First-principles data

HfSnO4 (No. 115) | PBEsol | computed min. direct gap: 2.024 eV
Cu2ZnSnS4 (CZTS) (No. 82), -1% uniaxial deformation along [001] | PBE | computed min. direct gap: 0.180 eV
Au8O3S (P-42m) | PBEsol | computed min. direct gap: 0.394 eV
cubic aluminum nitride (No. 216), P = 3 GPa | PBE | computed min. direct gap: 4.128 eV [experimental value: AlN (F-43m): smallest direct gap 5.93 eV (film, spectroscopic ellipsometry)]
HfZrO4 (HZO) (No. 115), P = 9 GPa | GW (G0W0 from PBE) | computed min. direct gap: 6.057 eV
In7PAs6 (No. 146), -1.5% (11-20) biaxial strain | HSE06 | computed min. direct gap: 0.625 eV
CdZnS2 (P3m1) | HSEsol | computed min. direct gap: 2.426 eV
orthorhombic magnesium silicon nitride (No. 33), +1.2% uniaxial deformation along [010] | HSE03 | computed min. direct gap: 5.667 eV [experimental value: MgSiN2 (Pna21): smallest direct gap 6.35 eV (film, optical transmittance)]